Computed values

hybrid DFT (HSE06) gives cubic Cd1 Ga12 K4 P4 Sb6 (space group I$\bar{4}$3m) a calculated direct gap E$_{g}$^dir of 1.14 eV. hybrid DFT (HSE06) gives tetragonal Be1 O2 Zn1 (space group I$\bar{4}$2d) a calculated direct gap E$_{g}$^dir of 4.60 eV. DFT (r2SCAN) gives orthorhombic Ga2 Ge1 N4 Zn1 (space group Pmc2$_{1}$) a calculated direct gap E$_{g}$^dir of 2.16 eV. In experiments on Ga2 Ge1 N4 Zn1 (alloy, P63mc), the band gap is 3.02 eV. hybrid DFT (HSE06) gives triclinic Al2 O5 Ti1 (space group P$\bar{1}$) a calculated direct gap E$_{g}$^dir of 5.39 eV, a mass density of 4.07 g/cm^3 and a formation energy ΔE$_{cp}$ relative to the most competing phases of 22 meV/atom. Experiment gives Al2 O5 Ti1 (phase not stated) a density of 3.67 g/cm³ (298 K, orthorhombic). hybrid DFT (HSE06) predicts that GeO2 (space group Pbcn) has a calculated direct gap E$_{g}$^dir of 4.07 eV, a mass density of 6.29 g/cm^3 and a formation energy ΔE$_{cp}$ relative to the most competing phases of 20 meV/atom. As measured, GeO2 (rutile, P42/mnm) has an optical gap of 5.35 eV (direct-allowed transition) and a density of 6.2777 g/cm³ (298 K, X-ray density). hybrid DFT (HSE06) gives monoclinic P8 Si7 (space group C2/m) a calculated direct gap E$_{g}$^dir of 0.91 eV, a mass density of 2.15 g/cm^3 and a formation energy ΔE$_{cp}$ relative to the most competing phases of 42 meV/atom. hybrid DFT (HSE06) gives Bi8SiF6 (space group C2/c) a calculated direct gap E$_{g}$^dir of 0.65 eV. hybrid DFT (HSE06) gives rhombohedral Cd1 Hf1 S3 (space group R$\bar{3}$) a calculated direct gap E$_{g}$^dir of 2.78 eV. hybrid DFT (HSE06) gives RbCrVO3F3 (space group P21/m) a calculated direct gap E$_{g}$^dir of 3.19 eV, a mass density of 3.78 g/cm^3 and a formation energy ΔE$_{cp}$ relative to the most competing phases of 25 meV/atom. r2SCANh predicts that cubic Mg1 Te1 (space group Fm$\bar{3}$m) has a calculated direct gap E$_{g}$^dir of 3.36 eV, a calculated E$_{g}$^SOC of 1.14 eV, a mass density of 4.80 g/cm^3 and a formation energy ΔE$_{cp}$ relative to the most competing phases of 73 meV/atom. When Mg1 Te1 (F-43m) is measured, the band gap is 3.5 eV (quoted in the Experimental column of Table 1) and the band gap is 3.6 eV. When Mg1 Te1 (wurtzite, P63mc) is measured, the density is 3.85 g/cm³. HSEsol predicts that orthorhombic Al2 Bi2 Ga2 O9 (space group Pbam) has a calculated direct gap E$_{g}$^dir of 4.02 eV, a mass density of 6.91 g/cm^3 and a formation energy ΔE$_{cp}$ relative to the most competing phases of -9 meV/atom. DFT (r2SCAN) gives tetragonal Be1 P2 Sn1 (space group I$\bar{4}$2d) a calculated direct gap E$_{g}$^dir of 1.38 eV. hybrid DFT (HSE06) predicts that orthorhombic Be2 Ge5 N8 (space group Pnma) has a calculated direct gap E$_{g}$^dir of 3.95 eV and a calculated E$_{g}$^SOC of 3.95 eV. hybrid DFT (HSE06) gives orthorhombic Cd4 Se1 Te3 (space group Pmm2) a calculated direct gap E$_{g}$^dir of 1.39 eV. hybrid DFT (HSE06) predicts that rhombohedral Ga1 O6 Sc3 (space group R$\bar{3}$) has a calculated direct gap E$_{g}$^dir of 6.37 eV. hybrid DFT (HSE06) gives cubic Ni3 O6 Te1 (space group Ia$\bar{3}$) a calculated direct gap E$_{g}$^dir of 3.15 eV. Experimentally, Ni3 O6 Te1 (R3) has an optical gap of 2.6 eV (roughly, the onset of strong interband transitions, at 4.2 and 300 K, from optical transmittance, on a single crystal). hybrid DFT (HSE06) predicts that rhombohedral Ge1 Sn3 Te4 (space group R3m) has a calculated direct gap E$_{g}$^dir of 0.33 eV. hybrid DFT (HSE06) predicts that rhombohedral Cd1 In1 Sb1 Te1 (space group R3m) has a calculated direct gap E$_{g}$^dir of 0.73 eV. hybrid DFT (HSE06) predicts that Ta2O3(SeO3)2 (space group C2/m) has a calculated direct gap E$_{g}$^dir of 4.69 eV. HSE06+D3 predicts that WS2 (space group P-62c) has a calculated direct gap E$_{g}$^dir of 1.77 eV, a calculated E$_{g}$^SOC of 1.52 eV, a mass density of 7.85 g/cm^3 and a formation energy ΔE$_{cp}$ relative to the most competing phases of 24 meV/atom. Experimentally, WS2 (layer-type, P63/mmc) has a band gap of 1.35 eV. Experimentally, WS2 (phase not stated) has a smallest direct gap of 2.06 eV (77 K, A exciton transition energy, exciton binding not added) and a density of 7.5 g/cm³ (hexagonal). hybrid DFT (HSE06) gives monoclinic Al3 O6 Y1 (space group C2/m) a calculated direct gap E$_{g}$^dir of 6.78 eV and a calculated E$_{g}$^SOC of 6.73 eV. hybrid DFT (HSE06) gives orthorhombic Cs1 Fr2 H3 (space group Cmcm) a calculated direct gap E$_{g}$^dir of 3.11 eV. hybrid DFT (HSE06) gives tetragonal Ga1 In1 Sb2 (space group I$\bar{4}$2d) a calculated direct gap E$_{g}$^dir of 0.58 eV. Experiment gives Ga0.5In0.5Sb (alloy, F-43m) a band gap of 0.43 eV. hybrid DFT (HSE06) gives monoclinic As3 P1 Sn2 Zn2 (space group C2) a calculated direct gap E$_{g}$^dir of 0.97 eV.